Computed values

DFT (r2SCAN) run on FeNi (space group Pm-3m) finished: cell volume per atom = 11.6 A^3/atom; vs experiment: FeNi (P4/mmm): volume 11.49 Å³/atom (diffraction)
r2SCAN+D3(BJ) run on CGa2S (space group R3m), -2% strain applied along the [0001] axis finished: cell volume per atom = 15.9 A^3/atom
SevenNet-0 (machine-learned potential) run on GeNi2 (space group P63/mmc), P = 6 GPa finished: cell volume per atom = 11.5 A^3/atom
DFT-PBEsol run on Hg2SeTe (space group P3m1) finished: cell volume per atom = 31.7 A^3/atom
DFT-PBE run on Co2La2Sn (space group Cmce) finished: cell volume per atom = 22.1 A^3/atom
PET-OMAD-S (machine-learned potential) run on Al5In2 (space group C2/m), -0.5% biaxial strain parallel to (100) finished: cell volume per atom = 19.2 A^3/atom
PBE+D3(BJ) run on BiClCuSb (space group P3m1), P = 2 GPa finished: cell volume per atom = 27.7 A^3/atom
DFT (LDA) run on MoS2Se2Ti (space group P3m1), +0.5% strain applied along the [11-20] axis finished: cell volume per atom = 18.7 A^3/atom